crystal; space group; theory; remark; volume [Å³ per atom]; observed
ScAlN2; P3m1; SevenNet-0 (machine-learned potential); -; 12.5; -
InAl3P4; Cm; PBE; -; 22.1; -
zinc-blende ZnS; F-43m, No. 216; PBEsol; -; 19.2; volume = 19.84 Å³/atom (diffraction)
face-centered cubic elemental sodium; -; r²SCAN+SOC; -; 37.7; Na (Im-3m): volume = 39.49 Å³/atom (293 K, diffraction)
trigonal ZnNiTe2; P-3m1, No. 164; PBE; -; 21.5; -
cubic ordered Mg2Si0.25Ge0.75; Pm-3m, No. 221; LDA; -; 21.0; -
InAlN2; P3m1; PW91; -; 13.4; -
cubic SnPb3SeS3; Pm-3m, No. 221; LDA; -; 24.8; -
cubic Sr2PbHfO6; Fm-3m, No. 225; MACE-MPA-0 (machine-learned potential); -; 14.9; -
monoclinic SnSi5; Cm, No. 8; PBE; -; 22.6; -
monoclinic Sb3GaSeS3Te2; Cm, No. 8; r²SCAN+D3(BJ); -; 26.8; -
cubic elemental tantalum; Im-3m, No. 229; EAM (force field); -; 18.0; volume = 18.01 Å³/atom (diffraction)
cubic TeSe3; Im-3m, No. 229; PBE+D3; -; 24.8; -
rock-salt stannous selenide; -; PBE; -; 27.8; volume = 27.27 Å³/atom (diffraction)
HfTi2SiO8; Pm; PBEsol; -; 10.2; -
scheelite-type yttrium vanadate; I41/a, No. 88; PBEsol; -; 11.6; YVO4 (I41/amd): volume = 13.28 Å³/atom (diffraction)
cubic barium metastannate; Pm-3m, No. 221; SevenNet-l3i5 (machine-learned potential); -; 14.7; volume = 13.87 Å³/atom (diffraction)
monoclinic Al3Ga2P3As2; Cm, No. 8; PBE; -; 21.9; -
monoclinic In6AsSb5; Cm, No. 8; PBE; -; 35.3; -
trigonal AlIn2Ga9Se12; P31m, No. 157; PET-OMAD-S+D3(BJ) (machine-learned potential); -; 23.7; -
trigonal MoWCSi; P31m, No. 157; SevenNet-0 (machine-learned potential); -; 12.9; -
PbGe3STeSe2; Pm; rev-vdW-DF2; -; 25.4; -
monoclinic MgCd2TeS2; Cc, No. 9; PBEsol; doubtful: it relaxed to a cell whose proportions differ from the given one's by over 8%; 26.8; -
trigonal NbMoN2; P3m1, No. 156; PET-MAD-S 1.6 (machine-learned potential); -; 10.4; -
orthorhombic Hf2SiGeO8; Immm, No. 71; PBE; -; 10.8; -
tetragonal Ta2Co; I4/mcm, No. 140; EAM (force field); -; 15.7; volume = 15.49 Å³/atom (diffraction)
cubic RbKPtCl6; F-43m, No. 216; PBE; -; 28.8; -
Sc3InN4; P21/m; PBE; -; 11.9; -
rhombohedral In5N2P3; R3m, No. 160; MACE-MPA-0 (machine-learned potential); -; 21.9; -
CuPt-ordered AlGaAs2; R3m; PBEsol; -; 22.8; -
tetragonal In2NAs; P-4m2, No. 115; PBEsol; -; 21.1; -
tetragonal Fe4Mn3Pt; P4/mmm, No. 123; PBE; -; 12.1; -